First-principles data

Compound, Space group, System, Theory, Result, measured
Zn3PbSn2P6, P-4m2, -, DFT (PBE), lowest optical phonon at the zone centre (negative if imaginary) 44.42 cm⁻¹, -
cubic Cs2SiF6 (cesium silicofluoride), "Fm-3m, #225", -2% [111] uniaxial strain, DFT (PBEsol), lowest optical phonon at the zone centre (negative if imaginary) 60.29 cm⁻¹; mean electronic relative permittivity 2.062; long-wavelength refractive index (mean over directions) 1.436; birefringence (extraordinary less ordinary index) 0.000, unstrained Cs2SiF6 (Fm-3m): refractive index = 1.39 (at 589.3 nm)
orthorhombic TlSbSn2O6, "Amm2, #38", -, MACE-MPA-0 (machine-learned potential), lowest optical phonon at the zone centre (negative if imaginary) 52.85 cm⁻¹, -
rhombohedral ordered PtGe0.25Si0.75, "R3m, #160", -, MACE-MPA-0 (machine-learned potential), lowest optical phonon at the zone centre (negative if imaginary) -66.57 cm⁻¹, -
diamond cubic elemental tin, -, +1.6% [001] uniaxial strain, GFN1-xTB (tight binding), lowest optical phonon at the zone centre (negative if imaginary) 212.5 cm⁻¹, -
AgIn, C2/m, "-3.6% biaxial strain in the (001) plane, other dimensions held", DFT (PBEsol), lowest optical phonon at the zone centre (negative if imaginary) 72.90 cm⁻¹, -
InAlSb2, P3m1, -, DFT (PBEsol), lowest optical phonon at the zone centre (negative if imaginary) 35.71 cm⁻¹, -
tetragonal HgPbSe2, "P4/mmm, #123", -, vdW-DF2, lowest optical phonon at the zone centre (negative if imaginary) 16.46 cm⁻¹, -